Calculations on Rb2Lu3AsS4 (R-3m) with DFT (r2SCAN) yield a volume of 25.6 Å³/atom. With HSEsol, we obtain for CsTlWO4 (Pnma) a volume of 23.1 Å³/atom. Calculations on cubic Laves phase LaAl2 (Fd-3m) with DFT (PBE) yield a volume of 22.5 Å³/atom. With r²SCAN+rVV10, we obtain for Mo3N4Te7I4 (P1) a volume of 32.6 Å³/atom. Calculations on NaCaAu (F-43m) with DFT (r2SCAN) yield a volume of 28.6 Å³/atom. Calculations on Li2Ba2Cd15 (R-3m) with DFT (r2SCAN) yield a volume of 24.1 Å³/atom. With DFT (r2SCAN), we obtain for VSbO4 (I4_1md) a volume of 11.0 Å³/atom. With DFT (r2SCAN), we obtain for Li3MgTaO5 (P-1) a volume of 9.3 Å³/atom. With r²SCAN+D4, we obtain for SeBr2 (Pnn2) a volume of 31.2 Å³/atom. With DFT (r2SCAN), we obtain for LiScO2 (I41/amd) a volume of 10.2 Å³/atom. With DFT (r2SCAN), we obtain for Rh2CuIn (Fm-3m) a volume of 14.7 Å³/atom. Calculations on Fe3Al10 (P6_3/mmc) (spin polarization neglected) with DFT (r2SCAN) yield a volume of 13.9 Å³/atom. With r²SCAN+rVV10, we obtain for LiGaS2 (I-42d) a volume of 19.7 Å³/atom. Experimentally, LiGaS2 (Pna21) has a volume of 19.90 Å³/atom (diffraction). Calculations on Ba3USb3 (R3c) with DFT (PBE) yield a volume of 37.9 Å³/atom. Calculations on ScWO4 (P-1) with DFT (r2SCAN) yield a volume of 11.5 Å³/atom. With HSEsol, we obtain for NaLiAl2Se4 (Pm) a volume of 24.7 Å³/atom. With DFT (r2SCAN), we obtain for Na3Sc3C2Cl4 (P-3m1) a volume of 17.4 Å³/atom. With DFT (r2SCAN), we obtain for Hg2SiTe4 (I-4) a volume of 33.0 Å³/atom. With r²SCAN+U, we obtain for ZnZrF6 (R-3) a volume of 14.7 Å³/atom. Calculations on CaLa3Bi3Te (P4/mmm) with DFT (r2SCAN) yield a volume of 36.1 Å³/atom. Calculations on DyCuAs2 (P4/nmm) with DFT (PBE) yield a volume of 18.8 Å³/atom. In the lab, it shows a volume of 18.57 Å³/atom (295 K, diffraction). Calculations on RaOs2O6 (P-1) with hybrid DFT (HSE06) yield a volume of 12.9 Å³/atom. Calculations on CuAuI2 (Cmme) with DFT (r2SCAN) yield a volume of 31.1 Å³/atom. Calculations on Ca5Mn2O8 (Immm) with DFT (r2SCAN) yield a volume of 13.3 Å³/atom.